Calculated properties

Zn3As2 (space group P42/nmc) (on the r2SCAN structure) was studied in G₀W₀@r2SCAN, plus r2SCAN's shift by spin-orbit coupling, where its calculated band gap equals 0.49 eV. In experiments on Zn3As2 (I41/acd), the band gap is 1.0 eV.
Within PBE0, As1 Na1 S2 (space group P2_1/c) (using the r²SCAN-relaxed structure) is found to have a calculated band gap of 2.70 eV. As measured, As1 Na1 S2 (P21/c) has a band gap of 2.23 eV.
claudetite (As2O3) (space group P2_1/c) was studied in rVV10, where its calculated band gap equals 3.58 eV. As measured, it has a band gap of 4.0 eV (monoclinic).
Within HSE06 hybrid DFT, Ba2 In1 Se5 Sm1 (space group Cmc2_1) (remark: 4f levels left out) is found to have a calculated band gap of 2.04 eV.